Calculated properties

PBE gives 2H-AuAlO₂(101̄0) (space group No. 194) (t_film = 10.2 Å) an E_vac − E_CBM of 4.6 eV. Experimentally, HfO2 (phase not stated) has an electron affinity of 2.7 eV. BLYP predicts that anatase HfO₂(110) (t_film = 7.0 Å) has an E_vac − E_CBM of 2.1 eV. HSE06@PBE gives a nanosheet of CdCl₂ (space group No. 166) (3-layer) an E_vac − E_CBM of 4.0 eV. PBE+D3(BJ) gives a sheet of Sb4Se3Te3 (space group P-1) (1 layer) an E_vac − E_CBM of 4.7 eV. In the lab, AlN (P63mc) shows an electron affinity of 1.9 eV. PBEsol predicts that the (11-20) surface of wurtzite AlN (space group P63mc) (9.4 Å film) has an E_vac − E_CBM of 2.9 eV. LDA predicts that a nanosheet of Y₂Se₃ (space group No. 166) (number of layers: 1) has an E_vac − E_CBM of 5.0 eV. LDA gives N-phase NaNbO₃(112̄0) (t_film = 8.1 Å) an E_vac − E_CBM of 4.6 eV. r2SCAN gives the (001) surface of HfSnO4 (space group P21/m) (13.6 Å film) an E_vac − E_CBM of 4.2 eV. PBEsol gives MgPbSSe(112̄0) (space group No. 160) (t_film = 4.0 Å) an E_vac − E_CBM of 3.0 eV. PBEsol gives Cd₂V₂O₇(110) (space group No. 12) (t_film = 16.3 Å) an E_vac − E_CBM of 4.7 eV. HSE06 predicts that ScAl₅N₆(010) (space group No. 12) (t_film = 13.2 Å) has an E_vac − E_CBM of 3.4 eV. HSE06@PBE gives the (11-20) surface of RbLiO (space group P63/mmc) (5.1 Å film) an E_vac − E_CBM of 1.3 eV. HSE06@PBE predicts that Zn₃S₂Se(100) (space group No. 44) (t_film = 7.6 Å) has an E_vac − E_CBM of 3.1 eV. HSE06@PBE predicts that a nanosheet of Li₃AlGa₂S₆ (space group No. 5) (2-layer) has an E_vac − E_CBM of 4.2 eV. HSE06@PBE gives beta-BiF₃(010) (t_film = 10.8 Å) an E_vac − E_CBM of 3.4 eV. HSE06@PBE gives CaBe₂As₂(112̄0) (space group No. 164) (t_film = 7.7 Å) an E_vac − E_CBM of 2.3 eV. HSE06@PBE gives Na₃PN₂O₆(010) (space group No. 44) (t_film = 5.2 Å) an E_vac − E_CBM of 2.0 eV. PBEsol predicts that a (100)-oriented slab of Mg₃H₂Cl₄ (approximately 7 Å thick, indexed in the ordered unit cell, with I on the outermost Cl sites) has an E_vac − E_CBM of 3.2 eV. PBEsol gives ordered Zr₀.₅Hf₀.₅O₂(001) (space group No. 13) (t_film = 7.9 Å) an E_vac − E_CBM of 2.5 eV. r2SCAN predicts that ordered Sc₀.₇₅Al₀.₂₅N(112̄0) (space group No. 166) (t_film = 4.7 Å) has an E_vac − E_CBM of 3.2 eV. HSE06@PBE predicts that KLuF₄(112̄0) (space group No. 166) (t_film = 3.9 Å) has an E_vac − E_CBM of 1.1 eV. Measurements on Si3N4 (amorphous) find an electron affinity of 2 eV. PBE0@PBE gives β-Si₃N₄(0001) (space group No. 176) (t_film = 7.3 Å) an E_vac − E_CBM of 3.1 eV. LDA gives TlAlSSe(112̄0) (space group No. 160) (t_film = 7.3 Å) an E_vac − E_CBM of 4.7 eV. Experimentally, the (100) surface of Ga2O3 (C2/m) has an electron affinity of 4 eV (single crystal, (100) face, photoemission spectroscopy). PBE gives β-Ga₂O₃(100) (t_film = 6.0 Å) an E_vac − E_CBM of 4.8 eV.